Experiment gives Co2SiO4 (Pnma) a volume of 10.62 Å³/atom (diffraction). According to hybrid DFT (HSE06), Co<sub>2</sub>SiO<sub>4</sub> (cobalt orthosilicate) (I-42d, No. 122) has a volume of 11.5 Å³ per atom.
Experimentally, B6O (R-3m) has a volume of 7.37 Å³/atom (diffraction). At the r2SCAN+rVV10 level, B6O (R-3m) shows a volume of 7.3 Å³ per atom.
At the DFT (r2SCAN) level, Al<sub>4</sub>TaNb<sub>3</sub>O<sub>16</sub> (Pm, No. 6) shows a volume of 11.8 Å³ per atom.
At the DFT (r2SCAN) level, Pt<sub>8</sub>ReO<sub>4</sub>(PO<sub>4</sub>)(SO<sub>4</sub>)<sub>6</sub> (P2, No. 3) shows a volume of 13.9 Å³ per atom.
According to DFT (r2SCAN), Tc<sub>4</sub>Os<sub>3</sub>Al (P4/mmm, No. 123) has a volume of 14.1 Å³ per atom.
At the DFT (r2SCAN) level, SrLaFe<sub>4</sub>Si<sub>4</sub> (P4/mmm, No. 123) shows a volume of 17.4 Å³ per atom.
At the LAK level, ZnSi3P2 (C2) shows a volume of 19.8 Å³ per atom.
At the DFT (r2SCAN) level, Ba<sub>3</sub>YN<sub>3</sub> (C2/m, No. 12) shows a volume of 28.5 Å³ per atom.
According to DFT (r2SCAN), LiGdHfO<sub>4</sub> (Pnma, No. 62) has a volume of 12.1 Å³ per atom.
According to r2SCAN+rVV10, ScNiZn3Bi4 (R3m) has a volume of 23.6 Å³ per atom.
At the DFT (r2SCAN) level, ZrTi2N4 (C2/m) shows a volume of 10.4 Å³ per atom.
At the DFT (r2SCAN) level, BaZnSb<sub>2</sub>O<sub>5</sub> (P-1, No. 2) shows a volume of 17.8 Å³ per atom.